Simulation summary

N2 O1 Ti2 (No. 139) was studied in WC, where its volume equals 14.0 Å³ per atom. F3 Rb1 Ta1 (No. 221) was studied in PET-OMAD-S (machine-learned potential) (remark: without LO-TO splitting), where its highest zone-center phonon equals 446 cm⁻¹. Al2 B2 Ga1 N5 (No. 160) (-2.25% equibiaxial strain in (0001)) was studied in DFT-PBEsol, where its energy relative to the unstrained cell equals 15.74 meV/atom and its mean in-plane stress, positive in tension equals -13.00 GPa. B1 Ca2 Co2 Si1 (No. 71) (under biaxial strain of -3% in the (100) plane, other dimensions fixed) was studied in DFT-PBEsol, where its density of states within about 0.2 eV of the Fermi level equals 0.469 states/eV per atom, its energy relative to the unstrained cell equals 21.14 meV/atom and its mean in-plane stress, positive in tension equals -7.065 GPa. Within mTASK, S3 Sc2 Se1 Zn1 (No. 8) is found to have a theoretical band gap of 3.48 eV. Within r²SCAN+rVV10, Au1 Co1 Cu1 (No. 156) (+3% equibiaxial strain in (11-20)) is found to have a density of states within about 0.2 eV of the Fermi level of 0.657 states/eV per atom, a mean Fermi velocity of 4.496 10⁵ m/s, a spin polarisation near the Fermi level of -58.93 %, a largest spin moment on one atom of 2.075 μB, an energy relative to the unstrained cell of 18.61 meV/atom and a mean in-plane stress, positive in tension of 7.113 GPa. Within r²SCAN+rVV10, B1 Mg1 (No. 166) is found to have a resistivity times mean free path, ρλ (in the basal plane) of 11.49 10⁻¹⁶ Ω m² and a resistivity times mean free path, ρλ (along c) of 19.17 10⁻¹⁶ Ω m². VFe4AlSi2 (R-3m) was studied in r²SCAN+rVV10, where its formation energy equals -0.38 eV per atom. Within rev-vdW-DF2, In2 S2 Se1 (No. 71) (at the lattice parameters of Sc2S2Se) (remark: doubtful: the gap is so narrow that the bands may be crossed or inverted) is found to have a theoretical smallest direct gap of 0.430 eV. Within DFT-HSE06, Ge1 Mg2 O6 Ti1 (No. 146) (remark: doubtful: it includes the strain energy of another functional's geometry) is found to have an energy of mixing from MgTiO3 and MgGeO3 in the R-3 structure of 24.89 meV/atom. Co5 Mn1 P1 (No. 123) was studied in DFT-r2SCAN (remark: doubtful; without LO-TO splitting), where its highest zone-center phonon equals 371 cm⁻¹. Within rVV10, Cl2 H1 Y1 (No. 194) (at the lattice parameters of LaHCl2) is found to have a mean distance to the nearest neighbour of 2.620 Å and a mean distance from the Y site to its 3 nearest neighbours of 2.349 Å. A15 Nb3Ir was studied in DFT-PBEsol, where its volume equals 16.7 Å³ per atom. In experiments on Nb3Ir (Pm-3n), the volume is 16.89 Å³/atom (diffraction). Al1 Mg1 S4 Sc1 (No. 74) was studied in PET-OMAD-S (machine-learned potential) (remark: without LO-TO splitting), where its highest zone-center phonon equals 418 cm⁻¹. Within PBEsol+U, Eu1 Ni3 (No. 166) is found to have a magnetic moment of 1.71 μB per atom. C3 N2 V6 (No. 12) was studied in PET-OMAD-S (machine-learned potential), where its volume equals 9.3 Å³ per atom.